Calculated properties

SOGGA run on rhombohedral AgGeP (R3m) finished: compression modulus = 68 GPa
DFT (LDA) run on ZnSnF6 (P312) finished: average electron effective mass = 0.47 mₑ
DFT-PBEsol run on orthorhombic ZrHfNiSi3 (Amm2) finished: softest optical mode frequency at q = 0 (negative if unstable) = 115.3 cm^-1
r2SCAN+D3(BJ) run on monoclinic RbKBi2F8 (C2/m) (remark: doubtful) finished: harmonic average of the effective mass of holes over crystal directions = 3.556 mₑ
DFT-r2SCAN run on orthorhombic PtCu (Pmmn) finished: compression modulus = 213 GPa
DFT (LDA) run on cubic MgTiRhIn (F-43m) finished: mean atomic volume = 15.8 Å³/atom
DFT (LDA) run on monoclinic Au2AgZn (Pm) finished: theoretical bandgap energy = 0.00 eV
DFT-PBEsol run on tetragonal Ba2InO3F (P4/nmm) finished: softest optical mode frequency at q = 0 (negative if unstable) = 40.29 cm^-1
PET-OMAD-S (machine-learned potential) run on rhombohedral In4NAs2Bi (R3m) finished: mean atomic volume = 26.7 Å³/atom
r2SCAN+rVV10 run on orthorhombic SnGe4 (Imma), +2.4% biaxial strain in the (100) plane finished: mean atomic volume = 25.8 Å³/atom
SevenNet-0 (machine-learned potential) run on monoclinic BaAg2SiS3Se (Cm) finished: mean atomic volume = 24.6 Å³/atom
DFT-r2SCAN run on In4GaN5 (Imm2) finished: a = 3.453 angstrom, lattice constant b = 17.36 angstrom, c = 4.897 angstrom, theoretical density = 6.776 g/cm3, mean nearest-neighbor separation = 2.077 angstrom
DFT (LDA) run on hexagonal Ti2V3CN4 (P-6m2), on the lattice of Ti2Nb3CN4 finished: electronic density of states near the Fermi level (within about 0.2 eV) = 0.753 states/eV per atom, largest atomic spin magnetic moment = 0.004 Bohr magnetons
DFT-PBEsol run on orthorhombic BaCa2Zn2 (Cmmm) finished: Debye characteristic temperature from elastic data = 196.8 K
DFT-HSE06 run on cubic CsO4Br (F-43m) finished: theoretical minimum direct band gap = 5.722 eV
HSEsol run on orthorhombic Nb3Mo3RuRh (Pmm2) finished: theoretical bandgap energy = 0.00 eV
MACE-MPA-0 (machine-learned potential) run on hexagonal KLuO2 (P6_3/mmc), +2.25% shear strain between [1-100] and [11-20] finished: strain energy E_s = 1.669 meV/atom, σ_shear = 1.534 GPa
DFT-PBEsol run on monoclinic MgAg2SiSe2S2 (Pc) finished: average electron effective mass = 0.17 mₑ
PET-OMAD-S (machine-learned potential) run on CaO (P63/mmc) (remark: without LO-TO splitting) finished: highest Γ-point phonon frequency = 378 cm^-1 [expt.: CaO (Fm-3m): highest zone-centre phonon 295 cm⁻¹ (infrared dielectric response)]
TPSS run on tetragonal Zn2Cu (P4/nmm), -3.6% biaxial strain in the (001) plane, other dimensions held finished: theoretical bandgap energy = 0.00 eV
DFT-PBEsol run on orthorhombic InTaO4 (Cmmm), +4.5% biaxial strain in the (001) plane finished: mean atomic volume = 13.2 Å³/atom [expt.: unstrained InTaO4 (P2/c): volume 11.98 Å³/atom (diffraction)]
DFT-PBEsol run on trigonal Sr3TiAl2O9 (P-3m1), +1% biaxial strain in the (0001) plane, other dimensions held (remark: without LO-TO splitting) finished: highest Γ-point phonon frequency = 729 cm^-1
AM05 run on Rb2YScSe4 (P2/m), +2.4% uniaxial strain along [001] finished: strain energy E_s = 3.201 meV/atom, uniaxial stress (tension positive) = 1.454 GPa
SOGGA run on monoclinic Cu2Te2S (C2/m), +3% biaxial strain in the (001) plane finished: theoretical bandgap energy = 0.00 eV
DFT-HSE06 run on monoclinic Ba2Cu2STeSe (Cm), -1% biaxial strain in the (001) plane finished: maximum first-shell Ba–neighbour separation r_max = 3.048 angstrom, ε_zz (z normal to the (001) plane) = 1.030 %
MACE-MPA-0+D3(BJ) (machine-learned potential) run on Y2Br4ICl (Cm) finished: G_H = 5.45 GPa, Hill-averaged Young's modulus = 13.46 GPa, Poisson's ratio (Hill) = 0.236
DFT-PBEsol run on tetragonal MnBeGeSiAs4 (I-4) finished: electronic density of states near the Fermi level (within about 0.2 eV) = 0.174 states/eV per atom, spin polarization around the Fermi energy = -3.70 %, largest atomic spin magnetic moment = 3.862 Bohr magnetons
DFT (LDA) run on trigonal MgTlO6I (P312), at 8 GPa finished: mean atomic volume = 11.2 Å³/atom
DFT (LDA) run on KAuC2 (P4/mmm) finished: theoretical minimum direct band gap = 1.896 eV
DFT (LDA) run on zincblende MgTe, -2.4% uniaxial strain along [001] finished: strain energy E_s = 1.133 meV/atom, uniaxial stress (tension positive) = -0.444 GPa
DFT-r2SCAN run on Ti2S (P-3m1) (remark: without LO-TO splitting) finished: highest Γ-point phonon frequency = 389 cm^-1
DFT-HSE06 run on Nb3Mo3Al2 (Pmm2) finished: electronic density of states near the Fermi level (within about 0.2 eV) = 0.735 states/eV per atom